Simulation summary

With evGW@r2SCAN, we obtain for In4Al3P6Sb (#8) (+1.5% shear strain between [001] and [010]) a calculated band gap E_g of 2.0 eV.

Calculations on Pb2TeI2 (#166) with r2SCAN+rVV10+SOC yield a calculated band gap E_g of 0.9 eV.

With HSE, we obtain for Pd3CuAg2 (#164) a calculated band gap E_g of 0.0 eV.

Calculations on TiAgZn2 (#225) with HSE yield a calculated band gap E_g of 0.0 eV.

With WC, we obtain for Pd3Al (#166) a calculated band gap E_g of 0.0 eV.

When SiAs (C2/m) at ambient pressure is measured, the band gap is 1.45 eV (powder, diffuse reflectance). With HSE06+D3(BJ), we obtain for monoclinic silicon arsenide (at 3 GPa) a calculated band gap E_g of 0.7 eV.

With HSE06+D3(BJ), we obtain for ordered Ga0.875Al0.125Te (#156) (on the lattice of Ga7AlSe8) a calculated band gap E_g of 0.3 eV.

Calculations on Hf2ZrSeTe5 (#156) (at 4 GPa) with HSE06+D3(BJ) yield a calculated band gap E_g of 0.0 eV.

Calculations on SrMgSeTe (#160) with M08-SO yield a calculated band gap E_g of 4.4 eV.

With HSE, we obtain for Cu2Te2S (#12) (+1.5% biaxial strain in the (001) plane) a calculated band gap E_g of 0.0 eV.

With DD-r2SCANH, we obtain for InGa2Al3As6 (#156) (+1.5% biaxial strain in the (0001) plane) a calculated band gap E_g of 1.3 eV.

With HSE, we obtain for Co2NiAl (#123) (-1% uniaxial strain along [110]) a calculated band gap E_g of 0.0 eV.